Within DFT (r2SCAN), carbon-site nitrogen (NC) (site 1 of 4) in C8 Nb3 Ta5 (R-3m) (12.5% N doping) is found to have a lattice constant a of 3.155 Å, a lattice constant c of 61.91 Å, a mean distance from the doped site to its 6 nearest neighbours of 2.271 Å and a change in volume per atom of -0.388 %.
Within DFT (r2SCAN), carbon-site boron (BC) in C1 N3 Zr4 (P4/mmm) (sublattice concentration 1/4) is found to have a lattice constant a of 3.271 Å, a lattice constant c of 9.274 Å, a mean distance from the doped site to its 6 nearest neighbours of 2.323 Å and a change in volume per atom of 0.718 %.
Sb substituting for Pd in TiPd2 (I4/mmm) (1 in 18) was studied in DFT (r2SCAN), where its lattice constant a equals 3.285 Å, its lattice constant c equals 8.598 Å, its mean distance from the doped site to its 14 nearest neighbours equals 2.945 Å and its change in volume per atom equals 1.554 %.
TaWN (P31m) was studied in DFT (r2SCAN), where its lattice constant a equals 5.197 Å and its lattice constant c equals 4.917 Å.
Within DFT (r2SCAN), WCuAl (P3112) is found to have a lattice constant a of 4.812 Å, a lattice constant c of 6.376 Å, a density of 10.69 g/cm³, a mean distance to the nearest neighbour of 2.633 Å and a shortest distance between two atoms of 2.619 Å.
Rhodium-site cobalt (CoRh) in L21 Rh2NiSn (sublattice concentration 1/16) was studied in DFT (PBEsol), where its lattice constant a equals 6.095 Å, its mean distance from the doped site to its 8 nearest neighbours equals 2.598 Å and its change in volume per atom equals -0.619 %.
Cobalt-site palladium (PdCo) (site 1 of 2) in Co6 Nb1 W1 (P-6m2) (sublattice concentration 1/18) was studied in DFT (PBEsol), where its lattice constant a equals 5.106 Å, its lattice constant c equals 4.096 Å, its mean distance from the doped site to its 12 nearest neighbours equals 2.576 Å and its change in volume per atom equals 1.918 %.
Experiment gives Ti2AlC (P63/mmc) a = 3.04, c = 13.6 Å (MAX phase). H-phase Ti2AlC was studied in DFT (r2SCAN), where its lattice constant a equals 3.055 Å and its lattice constant c equals 13.72 Å.
Within DFT (r2SCAN), tin-site antimony (SbSn) in Pd7 Sn1 (Fm-3m) (sublattice concentration 1/4) is found to have a lattice constant a of 7.921 Å, a mean distance from the doped site to its 12 nearest neighbours of 2.800 Å and a change in volume per atom of 0.086 %.
Experiment gives K2SrTa2O7 (I4/mmm) a = 3.986, c = 21.785 Å (diffraction). layered perovskite K2SrTa2O7 was studied in DFT (r2SCAN), where its lattice constant a equals 3.985 Å and its lattice constant c equals 21.80 Å.
Within DFT (r2SCAN), germanium-site silicon (SiGe) in hafnium germanate (C2/c) (sublattice concentration 1/4) is found to have a lattice constant a of 6.809 Å, a lattice constant b of 10.46 Å, a lattice constant c of 4.815 Å, a mean distance from the doped site to its 4 nearest neighbours of 1.666 Å and a change in volume per atom of -1.388 %.
Within DFT (r2SCAN), Al4 Ir1 Pt3 Y2 (P-4m2) is found to have a lattice constant a of 4.180 Å and a lattice constant c of 10.36 Å.
Within DFT (r2SCAN), Ag2 Sn1 Zn2 (P4/mbm) is found to have a lattice constant a of 7.810 Å and a lattice constant c of 2.977 Å.
Cadmium-site gallium (GaCd) in Cd1 Mg3 S4 (P-43m) (sublattice concentration 1/8) was studied in DFT (r2SCAN), where its lattice constant a equals 5.713 Å, its mean distance from the doped site to its 4 nearest neighbours equals 2.485 Å and its change in volume per atom equals -0.069 %.
Within DFT (r2SCAN), Ba1 O6 Ru2 (P-31m) is found to have a lattice constant a of 5.294 Å and a lattice constant c of 5.480 Å.
Within DFT (r2SCAN), antimony-site cadmium (CdSb) (4-fold site) in Au1 La2 Pd4 Sb3 (C222) (sublattice concentration 1/9) is found to have a lattice constant a of 6.415 Å, a lattice constant b of 6.446 Å, a lattice constant c of 10.80 Å, a mean distance from the doped site to its 4 nearest neighbours of 2.786 Å and a change in volume per atom of -0.191 %.
Ni3Cu (Imm2) was studied in DFT (PBEsol), where its lattice constant a equals 2.455 Å, its lattice constant b equals 8.078 Å, its lattice constant c equals 4.277 Å, its density equals 9.384 g/cm³, its mean distance to the nearest neighbour equals 2.452 Å and its shortest distance between two atoms equals 2.451 Å.
Within DFT (r2SCAN), CdZn3S3Se (Amm2) is found to have a lattice constant a of 3.920 Å, a lattice constant b of 7.930 Å and a lattice constant c of 11.18 Å.
Calcium-site yttrium (YCa) in Ca1 Cr1 F5 (C2/c) (sublattice concentration 1/4) was studied in DFT (r2SCAN), where its lattice constant a equals 8.993 Å, its lattice constant b equals 6.437 Å, its lattice constant c equals 7.659 Å, its mean distance from the doped site to its 7 nearest neighbours equals 2.245 Å and its change in volume per atom equals 1.592 %.
Ta substituting for Nb (4-fold site) in NaNb3O8 (Pmmn) (1 in 12) was studied in hybrid DFT (HSE06), where its lattice constant a equals 3.776 Å, its lattice constant b equals 8.793 Å, its lattice constant c equals 10.31 Å, its mean distance from the doped site to its 4 nearest neighbours equals 1.896 Å and its change in volume per atom equals 0.043 %.
C3 Cr1 Ta1 Ti1 (Cm) was studied in DFT (PBEsol), where its lattice constant a equals 15.36 Å, its lattice constant b equals 3.069 Å and its lattice constant c equals 5.268 Å.
Within hybrid DFT (HSE06), silver-site copper (CuAg) in Ag2 Hg1 O4 (I4_1/a) (sublattice concentration 1/8) is found to have a lattice constant a of 5.958 Å, a lattice constant c of 9.919 Å, a mean distance from the doped site to its 4 nearest neighbours of 1.827 Å and a change in volume per atom of -1.803 %.
Silver-site gold (AuAg) in Ag1 La4 Pt3 (Pmm2) (sublattice concentration 1/4) was studied in DFT (r2SCAN), where its lattice constant a equals 4.006 Å, its lattice constant b equals 4.649 Å, its lattice constant c equals 11.18 Å, its mean distance from the doped site to its 9 nearest neighbours equals 3.130 Å and its change in volume per atom equals -0.182 %.
Sc substituting for Ti in TiV5W2 (I4/mmm) (1 in 4) was studied in DFT (r2SCAN), where its lattice constant a equals 6.140 Å, its lattice constant c equals 6.117 Å, its mean distance from the doped site to its 8 nearest neighbours equals 2.698 Å and its change in volume per atom equals 0.841 %.